Simulation summary

| Compound | Space group | System | Theory | Result | experiment |
|---|---|---|---|---|---|
| InGaSeTe | Ima2 | +1.5% (001) biaxial strain | GGA-PBE | lattice constant a 6.689 Å; lattice constant b 8.569 Å; lattice constant c 8.296 Å; density 5.463 g/cm³; mean distance to the nearest neighbour 2.745 Å; shortest distance from Te to its first shell of neighbours 2.684 Å | - |
| CdZnSSe | P3m1 | -2% biaxial strain in the (0001) plane | GGA-PBEsol | lattice constant a 3.935 Å; lattice constant c 20.49 Å; density 5.236 g/cm³; mean distance to the nearest neighbour 2.438 Å; shortest distance from Zn to its first shell of neighbours 2.321 Å; longest distance from Zn to its first shell of neighbours 2.429 Å | - |
| ZrTiPd₂Si₄ (zirconium titanium palladium silicide) | Pm | - | r²SCAN | lattice constant a 4.989 Å; lattice constant b 3.537 Å; lattice constant c 7.146 Å; density 6.125 g/cm³; mean distance to the nearest neighbour 2.451 Å; β of the conventional cell 93.48 ° | - |
| erniggliite (Tl₂As₂SnS₆) | - | - | GGA-PBE | lattice constant a 6.766 Å; lattice constant c 7.494 Å; density 4.861 g/cm³; mean distance to the nearest neighbour 2.480 Å; shortest distance from Tl to its first shell of neighbours 3.216 Å; longest distance from Tl to its first shell of neighbours 3.578 Å | a = 6.706 Å (single crystal, 293 K, single-crystal X-ray diffraction), density 5.24 g/cm³ (erniggliite, X-ray density) |
| Pt-Pd-Ni compound PtPdNi₂ | Cm | FM ordering | GGA-PBEsol | lattice constant a 8.790 Å; lattice constant b 2.678 Å; lattice constant c 4.439 Å; density 13.66 g/cm³; mean distance to the nearest neighbour 2.530 Å; β of the conventional cell 103.0 ° | - |
| Cu₂GaAlO₄ (copper gallium aluminum oxide) | P3̄m1 | +2.4% (0001) biaxial strain | GGA-PBEsol | lattice constant a 2.981 Å; lattice constant c 11.26 Å; density 5.511 g/cm³; mean distance to the nearest neighbour 1.879 Å; shortest distance from Cu to its first shell of neighbours 1.845 Å; longest distance from Cu to its first shell of neighbours 1.849 Å | - |
| Ni4SiGe3 | Pm | +1% uniaxial strain along [001] | GGA-PBEsol | lattice constant a 5.277 Å; lattice constant b 3.391 Å; lattice constant c 5.750 Å; density 7.759 g/cm³; mean distance to the nearest neighbour 2.311 Å; shortest distance from Si to its first shell of neighbours 2.263 Å | - |
| MoSiC2 | P63mc | +1% biaxial strain in the (0001) plane | GGA-PBE | lattice constant a 3.145 Å; lattice constant c 11.12 Å; density 5.161 g/cm³; mean distance to the nearest neighbour 1.947 Å; shortest distance from Si to its first shell of neighbours 1.901 Å; longest distance from Si to its first shell of neighbours 1.954 Å | - |
| VWSi₄ (vanadium tungsten silicide) | C2/m | uniaxial [010] strain of +3% | r²SCAN | lattice constant a 8.359 Å; lattice constant b 3.271 Å; lattice constant c 6.235 Å; density 7.287 g/cm³; mean distance to the nearest neighbour 2.567 Å; shortest distance from W to its first shell of neighbours 2.610 Å | - |
| HfZrTiO₆ (hafnium zirconium titanium oxide) | Imm2 | - | r²SCAN | lattice constant a 3.540 Å; lattice constant b 4.982 Å; lattice constant c 10.52 Å; density 7.404 g/cm³; mean distance to the nearest neighbour 2.122 Å | - |
| In₂Al₅BN₈ | P3m1 | at p = 4.5 GPa | GGA-PBE | lattice constant a 3.150 Å; lattice constant c 20.62 Å; density 4.570 g/cm³; mean distance to the nearest neighbour 1.850 Å; shortest distance from N to its first shell of neighbours 1.491 Å; longest distance from N to its first shell of neighbours 2.068 Å | - |
| MoSeTe | P2₁/m | -1.6% (001) biaxial strain | PBE+D3(BJ) | lattice constant a 6.189 Å; lattice constant b 3.232 Å; lattice constant c 13.44 Å; density 7.571 g/cm³; mean distance to the nearest neighbour 2.599 Å; shortest distance from Mo to its first shell of neighbours 2.492 Å | - |
| MoRuN2 | P3m1 | - | r²SCAN | lattice constant a 2.898 Å; lattice constant c 11.19 Å; density 9.180 g/cm³; mean distance to the nearest neighbour 2.080 Å; shortest distance from N to its first shell of neighbours 1.936 Å; longest distance from N to its first shell of neighbours 2.297 Å | - |
| α-NaOH | Cmcm | - | GGA-PBE | lattice constant a 3.436 Å; lattice constant c 3.421 Å; density 1.971 g/cm³; mean distance to the nearest neighbour 1.426 Å; shortest distance from Na to its first shell of neighbours 2.331 Å; longest distance from Na to its first shell of neighbours 2.446 Å | a = 3.404 Å (alpha, orthorhombic, 300 K, Cmcm setting, synchrotron powder X-ray diffraction, on the paper's own axes), density 2.03 g/cm³ |
| PbSnO2 | P4mm | - | rVV10 | lattice constant a 3.966 Å; lattice constant c 4.977 Å; density 7.593 g/cm³; mean distance to the nearest neighbour 2.281 Å | - |
| HfZrO4 | P-4m2 | +1.5% biaxial strain in the (001) plane | GGA-PBEsol | lattice constant a 3.623 Å; lattice constant c 5.124 Å; density 8.240 g/cm³; mean distance to the nearest neighbour 2.081 Å; shortest distance from Hf to its first shell of neighbours 2.076 Å; longest distance from Hf to its first shell of neighbours 2.076 Å | - |